Computed values

[HSE06] ScInAlN3 [P2/m], Si substituting for Al, 1 in 4: calculated largest energy gap near the Fermi level = 1.732 eV, calculated energy gap between occupied and unoccupied states = 0.000 eV
[r2SCAN] ZnIn2 [Fm-3m], Tl substituting for In, 1 in 16: unit-cell parameter a = 6.558 Å, average of the 4 shortest interatomic distances from the doping site = 2.877 Å, volumetric strain based on volume per atom = 0.734 %
[PBEsol] Zr2Pd9Ag [P4/mmm]: unit-cell parameter a = 3.959 Å, c-axis length = 11.85 Å
[HSE06+D3(BJ)] HfTeSe4 [P2/m], two-dimensional structure, 4 ML: ionization potential = 5.82 eV
[r2SCAN] ScZrRuIn [P4mm], (110) surface plane, 11.4 Å thick layer: E_surf = 1.59 J m⁻²
[vdW-DF-C09] Pd2Au2Ag3 [C2/m]: near-Fermi-level density of states (DOS, window half-width ≈ 0.2 eV) = 0.306 states/eV per atom
[HSE06] KNaLaNbO5 [P4/nmm], (100) surface plane, 11.5 Å thick layer: calculated energy gap = 4.08 eV
[rev-vdW-DF2] β-ZrSi: near-Fermi-level density of states (DOS, window half-width ≈ 0.4 eV) = 0.348 states/eV per atom
[PBEsol] MnFeCoSi [F-43m]: net magnetic moment μ = 1.00 Bohr magnetons per atom; vs experimental value: saturation moment per atom = 1.012 μB (5 K, SQUID magnetometry)
[PET-OMat-S (machine-learned potential)] Ca2Pt3Sn [R-3m], Ni incorporated on the Pt sublattice, substituted fraction x = 1/12: energy of substitution = 1.06 eV
[PET-MAD-S 1.6 (machine-learned potential)] Pd6Sb2P [P-62m], (10-10) surface, 18.0 Å film: E_surf = 0.92 J m⁻²
[r2SCAN+D3(BJ)-ATM] Sr2Pd5P2 [P4/mmm], neutral P vacancy, relative to the pure elements, supercell of 36 atoms: formation energy = 1.86 eV